Calculated properties

According to HSE06, TlCuThTe$_3$ [Cmcm] has a calculated least direct gap of 1.71 eV.
At the HSE06 level, Na$_3$(SH)(SeH)$_2$ [Cm] shows a calculated least direct gap of 3.84 eV.
According to r2SCAN+D4, SO3 [P21/c] has a calculated least direct gap of 6.27 eV.
At the r2SCAN+U level, Pb$_2$FeVO$_6$ [Amm2] shows a calculated least direct gap of 2.10 eV.
At the HSE06 level, ordered HgI$_{0.5}$Br$_{1.5}$ [C2] shows a calculated least direct gap of 2.37 eV.
At the HSE06 level, rhombohedral BiI$_3$ shows a calculated least direct gap of 3.10 eV and a calculated band gap with spin-orbit coupling of 1.83 eV. When it is measured, the smallest direct gap is 1.96 eV (single crystal, spectroscopic ellipsometry) and the band gap is 1.73 eV.
At the HSE06 level, LiIn(TeO$_3$)$_2$ [P3] shows a calculated least direct gap of 5.15 eV.
At the HSE06 level, LuTiNbO$_6$ [Imm2] shows a calculated least direct gap of 3.01 eV, a density of 7.40 g/cm³ and an energy above competing phases of 294 meV/atom.
At the HSE06 level, CsHoS$_2$ [P6$_3$/mmc] (remark: 4f levels left out) shows a calculated least direct gap of 3.68 eV.
At the r2SCAN+U level, Li$_2$CrF$_5$ [C2/m] shows a calculated least direct gap of 3.60 eV.
According to HSE06, NaLi$_2$BN$_2$ [I4/mmm] has a calculated least direct gap of 3.80 eV, a density of 2.01 g/cm³ and an energy above competing phases of 9 meV/atom.
According to r²SCAN, BaSb$_2$O$_6$ [P$\bar{3}$1m] has a calculated least direct gap of 3.93 eV.
At the HSE06 level, scheelite-type NaBiW$_2$O$_8$ [I$\bar{4}$] shows a calculated least direct gap of 4.70 eV. In the lab, NaBiW2O8 (alloy, I41/a) shows a band gap of 3.6 eV (10 K, optical transmission).
At the HSE06 level, RuSi$_2$P$_2$ [Cc] shows a calculated least direct gap of 1.44 eV.
At the HSE06 level, LiSi(CN$_2$)N [P3m1] shows a calculated least direct gap of 3.84 eV, a density of 2.49 g/cm³ and an energy above competing phases of 252 meV/atom.
According to r2SCAN+rVV10, CdSb$_2$Se [P6$_3$mc] has a calculated least direct gap of 0.21 eV.
According to HSE06, MgSeS [P213] has a calculated least direct gap of 3.22 eV.
According to r²SCAN, SrThO$_3$ [Pnma] has a calculated least direct gap of 4.64 eV.
According to HSE06, γ′-GaSe [R-3m] has a calculated least direct gap of 2.10 eV, a density of 4.46 g/cm³ and an energy above competing phases of -109 meV/atom. Measurements on GaSe (phase not stated) find a smallest direct gap of 2.0 eV (single crystal, 298 K, E0 reflection peak at zone centre, same for both polarizations) and a density of 5.03 g/cm³ (298 K).
At the rev-vdW-DF2 level, SnBrF$_3$ [Cmc2$_1$] shows a calculated least direct gap of 0.94 eV.
At the HSE06 level, NaCuHfS$_3$ [Cmcm] shows a calculated least direct gap of 1.59 eV. As measured, NaCuHfS3 (Pnma) has a band gap of 1.5 eV (powder, diffuse reflectance).
According to HSE06, KZnAs [P6$_3$/mmc] has a calculated least direct gap of 1.24 eV.
At the HSE06 level, In$_2$ZrBr$_3$Cl$_3$ [R3] shows a calculated least direct gap of 3.31 eV.
At the HSE06 level, ordered Hg$_{0.5}$Zn$_{0.5}$I$_2$ [I$\bar{4}$] shows a calculated least direct gap of 2.67 eV and a calculated band gap with spin-orbit coupling of 2.32 eV.
At the HSE06 level, RbNaGe2I6 [P1] shows a calculated least direct gap of 2.52 eV.
At the HSE06 level, Pr2ScRhO6 [Pmc21] (remark: 4f levels left out) shows a calculated least direct gap of 2.30 eV.
At the HSE06 level, RbCrSnSe$_4$ [Pm] shows a calculated least direct gap of 1.54 eV.
According to r2SCAN+rVV10, Rb$_2$Ge$_2$O$_5$ [R32] has a calculated least direct gap of 3.88 eV.
At the HSE06 level, CaMg2N2 [P-3m1] shows a calculated least direct gap of 3.26 eV. Experiment gives it a band gap of 3.2 eV (trigonal P-3m1, powder, 300 K, diffuse reflectance).
At the HSE06 level, PdPtSeBr2 [Cm] shows a calculated least direct gap of 1.87 eV.
According to HSE06, Tl$_3$PO$_4$ [P6$_3$] has a calculated least direct gap of 3.76 eV, a density of 6.76 g/cm³ and an energy above competing phases of -200 meV/atom.
According to HSE06, K4ZnBeO4 [I222] has a calculated least direct gap of 4.49 eV.